Computed values

| formula | space group | system | method | result | experiment |
|---|---|---|---|---|---|
| ZnSiS3 | - | sheet | rev-vdW-DF2 | E_f -0.48 eV atom⁻¹ | - |
| CaTiO3 | Pnma | - | DFT-LDA | cell volume per atom 10.7 Å^3/atom | volume 11.17 Å³/atom (298 K, diffraction) |
| alpha-Sn | - | ε_biax = -1.5% in the (001) plane | DFT (PBEsol) | cell volume per atom 34.5 Å^3/atom | unstrained Sn (Fd-3m): volume 34.19 Å³/atom (diffraction) |
| 1T'-MoTe2 | - | ε_biax = -0.8% in the (001) plane | PBE+D3(BJ) | density of states N(E) averaged over approximately E_F ± 0.4 eV 0.363 states/eV per atom; strain energy E_s 1.586 meV atom⁻¹; average of the two in-plane principal stresses (tension taken as positive) -1.243 GPa | - |
| PdCoGeSi | Pm, monoclinic | - | DFT (PBEsol) | E_f -0.52 eV atom⁻¹ | - |
| Ti2HfCN2 | I4/mmm, tetragonal | - | DFT (r2SCAN) | density of states N(E) averaged over approximately E_F ± 0.2 eV 0.364 states/eV per atom | - |
| HoIr2Sn2 | I4/mmm | - | DFT (PBEsol) | density of states N(E) averaged over approximately E_F ± 0.2 eV 1.436 states/eV per atom; spin polarization ratio near the Fermi energy -75.40 %; max. atomic spin moment m_s 3.440 Bohr magnetons | - |
| VMoC2 | P4/mmm, tetragonal | same cell size and shape as VNbC2 | DFT-LDA | theoretical VBM–CBM gap 0.00 eV | - |